Computed values

| crystal | symmetry | case | theory | remark | bulk modulus [GPa] | measured |
|---|---|---|---|---|---|---|
| Cd₂Hg₂S₃Se | Pmm2 | - | Stillinger-Weber (force field) | - | 61 | - |
| ZrPt₇Si₅Ge₃ | Pm | - | PET-OMat-S (machine-learned potential) | - | 142 | - |
| SrScGeH | P-6m2 | - | GGA-PBE | - | 49 | - |
| indium sulfide | R-3m | same cell size and shape as Sb₂S₃ | LDA | - | 22 | In2S3 (I41/amd): bulk modulus 63 GPa (powder, high-pressure X-ray diffraction) |
| Mg | Im-3m | - | EAM (force field) | - | 57 | Mg (P63/mmc): bulk modulus 35.4 GPa (300 K) |
| Na₂NiVO₄ | C2/m | - | SevenNet-0 (machine-learned potential) | - | 102 | - |
| Cd3MgZnSeTe4 | C222 | - | PET-OMat-S (machine-learned potential) | - | 38 | - |
| HfGeO4 | Cmmm | - | GGA-PBE | - | 198 | HfGeO4 (I41/a): bulk modulus 242 GPa (high-pressure angle-dispersive powder X-ray diffraction) |
| RhAgCu₄ | Cm | - | PET-OMat-S (machine-learned potential) | - | 145 | - |
| Sn₂CGe | Pmm2 | - | LDA | - | 79 | - |
| Eu₂AgCuP₂ | P-6m2 | - | MACE-MPA-0 (machine-learned potential) | - | 66 | - |
| MgCdZnO₃ | P3m1 | - | r²SCAN | - | 122 | - |
| W3MoSi8 | P2/m | - | PET-MAD-S 1.6 (machine-learned potential) | - | 201 | - |
| Sc₂InGaY₂N₆ | C2 | - | PET-MAD-S 1.6+D3(BJ) (machine-learned potential) | - | 163 | - |
| HfSiC₂ | R3m | - | SevenNet-l3i5 (machine-learned potential) | doubtful: the cell is unstable against strain in DFT | 166 | - |
| copper | Fm-3m | - | optB86b-vdW | - | 151 | bulk modulus 137.8 GPa |
| TaTi₂VO₈ | Pmmm | - | PET-OMat-S (machine-learned potential) | - | 203 | - |
| Hg₆Sb₃As | R-3m | - | SevenNet-l3i5 (machine-learned potential) | - | 35 | - |
| Sc₃GaGe | Pm-3m | - | GGA-PBE | - | 58 | - |
| Hg₂SeTe | R3m | - | PET-OMat-S (machine-learned potential) | - | 36 | - |
| Co₃Pt₃Ni₂ | Pmm2 | - | PET-OMat-S (machine-learned potential) | - | 168 | - |
| Ga₂CS | R3m | - | GGA-PBEsol | - | 97 | - |
| rock-salt barium sulfide | - | - | GGA-PBE | - | 42 | bulk modulus 55.1 GPa (powder, isothermal, pressure derivative assumed 5.5, static compression) |
| Hf2CoNi3Si4 | C222 | - | MACE-MPA-0 (machine-learned potential) | - | 167 | - |